DFT results

vdW-DF-C09 run on intermetallic Mg4In3 [P63/m] finished: DOS within ~0.4 eV of EF = 0.397 states/eV per atom
DFT-r2SCAN run on AlB2-type scandium diboride, sodium incorporated on the scandium sublattice, 1 in 8 finished: DOS within ~0.4 eV of EF = 0.223 states/eV per atom
DFT (LDA) run on HfZr2Ti4N7 (hafnium zirconium titanium nitride) [R3m], B(N) (site 7 of 7), x_B = 14.3% finished: DOS within ~0.4 eV of EF = 0.379 states/eV per atom
DFT-PBEsol run on Y4AsSe3 [I4/mmm], N(Se) (site 1 of 2), on 1 of 12 sublattice sites finished: DOS within ~0.4 eV of EF = 0.381 states/eV per atom
DFT-HSE06 run on La2PdZnAs2O2 [P-4m2], Sn(As), on 1 of 8 sublattice sites finished: DOS within ~0.4 eV of EF = 0.203 states/eV per atom
DFT-PBEsol run on Ag2SnSbTe4 [P2/m], Pb(Sb), on 1 of 4 sublattice sites (remark: doubtful) finished: DOS within ~0.4 eV of EF = 0.366 states/eV per atom
DFT-HSE06 run on BaLaTi2O5 (barium lanthanum titanium oxide) [P4/mmm], neutral Ti(La), supercell of 36 atoms finished: DOS within ~0.4 eV of EF = 0.251 states/eV per atom
DFT-r2SCAN run on V3GaC2 (vanadium gallium carbide) [P63/mmc], neutral v(V) (6-fold site), supercell of 48 atoms finished: DOS within ~0.4 eV of EF = 0.510 states/eV per atom
DFT-PBEsol run on LaFeO3 (lanthanum iron oxide) [Imma] finished: DOS within ~0.4 eV of EF = 0.552 states/eV per atom, spin polarisation of the electronic states near the Fermi level = -62.48 %, highest spin moment of any atom = 2.493 μ_B; vs expt.: LaFeO3 (orthorhombic perovskite, Pnma): ordered moment = 3.9 μB (for Fe)
DFT (LDA) run on La2Ni2GeAs [P-6m2], neutral Ge(i), supercell of 24 atoms finished: DOS within ~0.4 eV of EF = 0.620 states/eV per atom
r²SCAN+D3(BJ)-ATM run on MgZr3N (magnesium zirconium nitride) [Pmmm], neutral Mg(Zr) (site 2 of 2), supercell of 30 atoms finished: DOS within ~0.4 eV of EF = 0.585 states/eV per atom
r²SCAN-L run on ZrCuGa [F-43m], Sc substituting for Zr, 1 in 8 finished: DOS within ~0.4 eV of EF = 0.525 states/eV per atom